In₄Ga₂P₃As₃ (space group Cm), -3% biaxial strain parallel to (001) | PET-OMat-S+D3(BJ) (machine-learned potential) | volume: 24.1 Å³/atom
NiSn (space group Pm-3m) | DFT (LDA) | volume: 15.1 Å³/atom; vs experiment: NiSn (P63/mmc): volume = 18.18 Å³/atom (diffraction)
NbMnGe (space group P-62m) | MACE-MPA-0 (machine-learned potential) | volume: 15.0 Å³/atom; vs experiment: volume = 14.94 Å³/atom (diffraction)
AuSn₄ (space group Ccce), uniaxial strain ∥ [001]: +1.2% | DFT (LDA) | volume: 24.3 Å³/atom; vs experiment: unstrained AuSn4 (Aea2): volume = 24.84 Å³/atom (diffraction)
Ge₃SnC₄ (space group P3m1) | PBE+D3(BJ) | volume: 15.8 Å³/atom
YHfZr₃AlN₂ (space group P3m1) | MACE-MPA-0 (machine-learned potential) | volume: 18.0 Å³/atom
Hf₄ZrN₅ (space group I4/mmm), +2% biaxial strain parallel to (001) | DFT (LDA) | volume: 11.6 Å³/atom
β-germanium nitride (space group P6₃/m), -1.5% biaxial strain parallel to (0001) | PET-MAD-S 1.6 (machine-learned potential) | volume: 12.0 Å³/atom